Calculated properties

r²SCAN+D3(BJ) gives chlorine monofluoride (ClF) in P21/c a mean atomic volume of 18.4 Å³ per atom.

DFT-PBEsol predicts that YTi2 in R-3m has a mean atomic volume of 20.7 Å³ per atom.

DFT-r2SCAN gives Mg3ZnO4 in I-42m a lattice thermal conductivity at 300 K, averaged over x, y and z of 36.07 W/m-K, a basal-plane (⊥ c) lattice thermal conductivity at T = 300 K of 37.13 W/m-K, a lattice thermal conductivity κL along c at 300 K of 33.97 W/m-K and an average lattice thermal conductivity of the isotopically pure crystal at 300 K of 38.75 W/m-K.

HISS+SOC gives Ge2O6Zr in P-31m (+4.5% shear, axes [11-20] and [0001]) a calculated minimum direct band gap of 6.294 eV.

r²SCAN+D3(BJ) gives SSeSi in C2/m (under 1 GPa) a calculated minimum direct band gap of 2.829 eV.

WC gives L12 TiAl3 in Pm-3m a near-Fermi-level density of states (DOS, window half-width ≈ 0.2 eV) of 0.600 states/eV per atom and a mean Fermi velocity ⟨vF⟩ of 5.044 10⁵ m/s.

DSH predicts that Cd3MgS3Se in P3m1 (under 1 GPa) has a calculated minimum direct band gap of 2.671 eV.

HISS gives AlPdRh2 in P4/mmm a lowest ω_opt(Γ) (< 0 if imaginary) of 137.4 1/cm.

rev-vdW-DF2 gives merenskyite (palladium ditelluride) a near-Fermi-level density of states (DOS, window half-width ≈ 0.2 eV) of 0.505 states/eV per atom and a mean Fermi velocity ⟨vF⟩ of 6.482 10⁵ m/s.

MACE-MPA-0 (machine-learned potential) predicts that CuInSiS4 in I-4 has a lowest ω_opt(Γ) (< 0 if imaginary) of 80.37 1/cm.

DFT-PBEsol gives Cd3Hg3SSe2Te3 in Cm a calculated energy band gap of 0.00 eV.

vdW-DF2 gives In3Mg in Fmmm a calculated energy band gap of 0.00 eV.

PET-MAD-S 1.6+D3(BJ) (machine-learned potential) gives lithium hexafluorohafnate (Li2HfF6) in P-31m a mean atomic volume of 10.7 Å³ per atom. Measurements on it find a volume of 11.06 Å³/atom (293 K, diffraction).

SevenNet-l3i5+D3(BJ) (machine-learned potential) gives ordered Zn0.5Hg0.5Te in P3m1 a mean atomic volume of 31.6 Å³ per atom.

DFT-PBEsol predicts that hexagonal osmium monoboride has an elastic stiffness c13 of 214.4 GPa, an elastic stiffness c33 of 845.5 GPa, an elastic stiffness c44 of 209.5 GPa, a ν (Hill average) of 0.254, an aggregate compressional wave velocity VP of 6.492 km/s and an aggregate shear-wave velocity VS of 3.728 km/s.

PET-OMat-S (machine-learned potential) gives GaAl2As3 in Pmn21 a VRH shear modulus G of 39.73 GPa, a Young's modulus (Voigt–Reuss–Hill average) of 98.80 GPa, a ν (Hill average) of 0.243, a Vickers hardness predicted by an empirical model of 5.999 GPa, an aggregate compressional wave velocity VP of 5.358 km/s and an aggregate shear-wave velocity VS of 3.120 km/s.

optB86b-vdW gives CaHP in Pnma a ΔHf of -0.79 eV per atom.

PET-MAD-S 1.6+D3(BJ) (machine-learned potential) gives Cd2Hg3MgTe6 in P3m1 a VRH shear modulus G of 10.36 GPa, a Young's modulus (Voigt–Reuss–Hill average) of 28.62 GPa, an elastic stiffness c11 of 59.05 GPa, an elastic stiffness c12 of 33.13 GPa, an elastic stiffness c13 of 28.92 GPa and an elastic stiffness c33 of 62.23 GPa.

DFT (LDA) gives cobalt monoboride (CoB) in Cmcm a near-Fermi-level density of states (DOS, window half-width ≈ 0.2 eV) of 0.331 states/eV per atom and a mean Fermi velocity ⟨vF⟩ of 3.341 10⁵ m/s.

DFT-r2SCAN gives Bi2O7Sr2 in Imma (-0.8% uniaxial deformation along [001]) a mean atomic volume of 15.1 Å³ per atom.

DFT (LDA) predicts that TiAu2Al in Fm-3m (on the lattice of TiAu2In) has a calculated energy band gap of 0.00 eV.

DFT-HSE06 predicts that AlAsIn4P4 in Imm2 (biaxial ε∥ = +1.5%, (010) plane) has a calculated minimum direct band gap of 1.389 eV, an E_strained − E_unstrained of 4.913 meV atom⁻¹ and an average in-plane stress (tensile positive) of 2.067 GPa.

DFT (LDA) predicts that AgGaHg2Te4 in I-42m has a B0 of 50 GPa.

PET-OMat-S (machine-learned potential) predicts that HfO4V in I41md has a mean atomic volume of 11.5 Å³ per atom.

DFT-HSE06 gives Ag2CsRbSe2 in P4mm a calculated minimum direct band gap of 1.531 eV.

DFT-r2SCAN predicts that HfO6Pb2Zr in P1 (remark: doubtful: the cells may differ in a second way, such as a distortion that only some of them made, so their differences needn't come from the stated change) has an energy relative to the composition-weighted average of PbZrO3 and PbHfO3 in their Cm forms of -1.179 meV atom⁻¹.

PBEsol+DMFT predicts that AsNi4PSi2Y2 in Amm2 has a largest paramagnetic-state d-shell local moment at long times of 0.052 Bohr magnetons, a max. d-shell μ_inst of 0.970 Bohr magnetons and an effective mass enhancement of 1.156.

DFT-PBEsol predicts that Ba4N2HI in R-3m (+2.25% uniaxial strain along [0001], other dimensions held) (remark: doubtful) has a relative permittivity εr (electronic contribution, averaged over directions) of 6.478 and a long-wavelength index of refraction (isotropic average) of 2.545.

DFT-r2SCAN predicts that GaTaTiZn in I-4m2 has a near-Fermi-level density of states (DOS, window half-width ≈ 0.2 eV) of 0.537 states/eV per atom, a mean Fermi velocity ⟨vF⟩ of 4.578 10⁵ m/s, a direction-averaged Drude plasma frequency of 4.855 eV, an ab-plane unscreened plasma frequency of 5.441 eV, an unscreened plasma frequency along c of 3.391 eV and a directionally averaged resistivity–mean free path product of 10.65 10⁻¹⁶ Ω m².

DFT (LDA) predicts that MgS4W in P2/c has a mean atomic volume of 19.5 Å³ per atom.

DFT-r2SCAN predicts that PtAgCu in P3m1 has a near-Fermi-level density of states (DOS, window half-width ≈ 0.2 eV) of 0.342 states/eV per atom, a mean Fermi velocity ⟨vF⟩ of 8.848 10⁵ m/s, a direction-averaged Drude plasma frequency of 7.078 eV, an ab-plane unscreened plasma frequency of 7.593 eV, an unscreened plasma frequency along c of 5.916 eV and a directionally averaged resistivity–mean free path product of 9.107 10⁻¹⁶ Ω m².

PET-OMat-S (machine-learned potential) gives Cu2Ga2SeS3 in C2 an aggregate shear-wave velocity VS of 2.696 km/s and an elastic Debye temperature θD of 330.6 K.